Calculated properties

We ran MACE-MPA-0 (machine-learned potential) on TaPd4 in I4/m (remark: without LO-TO splitting) and found that its highest-frequency Γ mode without LO–TO splitting is 189 cm-1.
We ran DFT (r2SCAN) on VO2 in Fm-3m (on the lattice of WO2) and found that its bulk elastic modulus is 149 GPa. Experimentally, unstrained VO2 (monoclinic M1, P21/c) has a bulk modulus of 194 GPa (single crystal, 300 K, single-crystal XRD equation of state).
When orthorhombic Y2Au3Si in Pmm2, #25 (+1% biaxial strain in the (100) plane) is calculated with vdW-DF-C09, the density of states within about 0.2 eV of the Fermi energy is 0.469 states/eV per atom.
When an isolated sheet of Sn2SSe is calculated with DFT (PBEsol), the heat of formation is -0.37 eV atom⁻¹.
When monoclinic Hf2TiPd4As4 in Pm, #6 is calculated with DFT (r2SCAN), the volume per atom is 17.4 Å³/atom.
When cubic HfSi3C4 in P-43m, #215 (Imm2 order with 50% unlike pairs) is calculated with GW (G₀W₀@r2SCAN), the optical transition energy (median) is 6.258 eV.
When Au6Sn2Bi3Sb in Amm2 (-1.6% uniaxial strain along [001]) is calculated with DFT (PBEsol), the volume per atom is 23.5 Å³/atom.
When Sn5Ge2Pb3 in R3m is calculated with DFT-LDA, the volume per atom is 33.9 Å³/atom.